## USb2O6 (space group No. 164)
DFT-r2SCAN results
calculated minimum direct band gap: 1.350 eV

## HgCd5STe5 (space group No. 25)
DFT-PBEsol results
calculated minimum direct band gap: 0.265 eV

## InCuMgTe3 (space group No. 8)
DFT (LDA) results
calculated minimum direct band gap: 0.516 eV

## GaIn2Se2S (space group No. 156), at a pressure of 1.5 GPa
r²SCAN50 results
calculated minimum direct band gap: 3.520 eV

## Nb2ZnLaO7Cl (space group No. 123)
DFT-HSE06 results
calculated minimum direct band gap: 3.302 eV

## AlOsKH6 (space group No. 149)
TASK results
calculated minimum direct band gap: 3.615 eV

## NaClF (space group No. 139), +1.6% (110) biaxial strain, out-of-plane dimension fixed
SCAN0 results
calculated minimum direct band gap: 4.792 eV

## CdPbSTe (space group No. 160), biaxially strained by +1.5% in the (0001) plane
AM05 results
calculated minimum direct band gap: 0.592 eV

## CuZnHgBSe4 (space group I-4), +1% uniaxial strain along [100]
LC-ωPBE results
calculated minimum direct band gap: 5.766 eV

## NOClF4 (space group No. 108), at a pressure of 2 GPa
r²SCAN50 results
calculated minimum direct band gap: 7.764 eV

## PtZrSnSe6 (space group P312)
PBEsol0 results
calculated minimum direct band gap: 2.100 eV

## AlNaSe2 (space group No. 122), +1.6% strain along [110], no Poisson relaxation
DD-PBE0 results
calculated minimum direct band gap: 4.177 eV

## Ca2GeSb2 (space group No. 36)
DFT-PBEsol results
remark: doubtful: the gap is so narrow that the bands may be crossed or inverted
calculated minimum direct band gap: 0.347 eV

## GaIn5P4Sb2 (space group No. 8), biaxially strained by +0.8% in the (001) plane
DFT-r2SCAN results
calculated minimum direct band gap: 0.148 eV

## C2H12Ga2N2 (space group P21/c)
B3PW91 results
calculated minimum direct band gap: 6.483 eV

## Cs2TlCl5 (space group I4mm), +0.75% uniaxial strain along [110]
r²SCAN0 results
calculated minimum direct band gap: 4.626 eV
E_strain: 0.031 meV/atom
uniaxial normal stress (compression negative): 0.078 GPa

## Se2S (space group No. 5)
rev-vdW-DF2 results
remark: doubtful: it relaxed to a cell whose proportions differ from the given one's by over 8%
calculated minimum direct band gap: 0.995 eV

## Cd8Mg2S6TeSe3 (space group No. 6)
GLLB-SC results
calculated minimum direct band gap: 1.757 eV

## Ti2SnCaO6 (space group No. 99)
r²SCAN0 results
calculated minimum direct band gap: 4.426 eV

## Pt2SnSSe5 (space group No. 156), -3.6% (0001) biaxial strain, out-of-plane dimension fixed
HSE06+D3 results
calculated minimum direct band gap: 1.524 eV
E_strain: 39.76 meV/atom
average of the two in-plane principal stresses (tension taken as positive): -8.432 GPa

## Pt2ZrSSe5 (space group No. 8)
r²SCAN+D3(BJ) results
calculated minimum direct band gap: 0.973 eV

## C4H4O2 (space group No. 4)
HISS results
calculated minimum direct band gap: 5.714 eV

## C8H8I4 (space group No. 14), at the lattice parameters of C8H8Br4
mBEEF results
calculated minimum direct band gap: 2.908 eV

## K2Na4I5Cl (space group No. 12), +1.2% [010]/[001] shear strain
DFT-r2SCAN results
remark: doubtful: the differences between the cells may be largely numerical noise or rounding
calculated minimum direct band gap: 4.216 eV

## Be3CdS3Se (space group No. 25)
DFT-HSE06 results
calculated minimum direct band gap: 3.646 eV

## Cu2SiS2Te (space group No. 44)
PBE0 results
calculated minimum direct band gap: 2.620 eV

## SnMgLi2Se4 (space group No. 82)
DFT (LDA) results
calculated minimum direct band gap: 1.635 eV
experimental value: SnMgLi2Se4 (orthorhombic diamond-like, Pmn21): band gap 2.62 eV (powder, 300 K, UV-vis-NIR diffuse reflectance)

## MoCr2S2Se4 (space group No. 156)
rVV10 results
calculated minimum direct band gap: 0.701 eV

## In2AlN3 (space group I4/mmm)
HISS+SOC results
calculated minimum direct band gap: 3.527 eV

## AlGa3PAs3 (space group No. 25)
DFT-HSE06 results
calculated minimum direct band gap: 1.923 eV

## SnPt4Zr4GeSi2 (space group No. 6), +2.4% strain along [001], no Poisson relaxation
evGW@r²SCAN results
calculated minimum direct band gap: 1.464 eV

## B7N3P3As (space group No. 44), uniaxial strain ε = +2.4% along [001]
M06 results
calculated minimum direct band gap: 2.289 eV